According to DFT-PBE, InGaS3 (P63/mmc) has an E_f of -0.5 eV atom⁻¹.
As measured, SnO2 (Pbcn) has a = 4.714, b = 5.727, c = 5.214 Å (powder, X-ray diffraction, on the paper's own axes). As measured, SnO2 (P42/mnm) has a density of 6.95 g/cm³ (298 K). At the DFT-PBE level, scrutinyite-type tin(IV) oxide shows a D_calc of 6.742 g/cc, a mean nearest-neighbour distance of 2.066 angstrom, an a-axis length of 4.794 angstrom, a b of 5.830 angstrom, a c of 5.312 angstrom and a ⟨d_NN⟩ (Sn site, 7-fold coordination) of 2.267 angstrom.
According to HSE06@PBE, Ga3PAs2 (Imm2, No. 44) (-1.5% [001] uniaxial strain) has a calculated lowest direct bandgap of 1.338 eV.
Measurements on AlN (F-43m) find a smallest direct gap of 5.93 eV (film, spectroscopic ellipsometry). At the HSE06@PBE level, AlN (P63/mmc) (started as NiAs type) shows a calculated lowest direct bandgap of 6.252 eV.
At the PBE+U level, CdMnS2 (Cm, No. 8) shows a magnetic moment per atom of 0.0 μB per atom.
According to DFT (LDA), W4S3Se5 (P3m1) (+1% biaxial strain in the (0001) plane) (remark: doubtful) has a conduction-band effective mass of 0.54 mₑ.
At the DFT-HSE06 level, a 2D form of BiSbSe3 (biaxially strained in plane by -1.2%) (remark: doubtful) shows an ionization potential (IP) of 6.1 eV.
At the DFT-PBEsol level, GaAl2AsSb2 (Imm2, No. 44) (at 4.5 GPa) shows a maximum first-shell Sb–neighbour separation r_max of 2.613 angstrom and a change in cell volume of -6.483 %.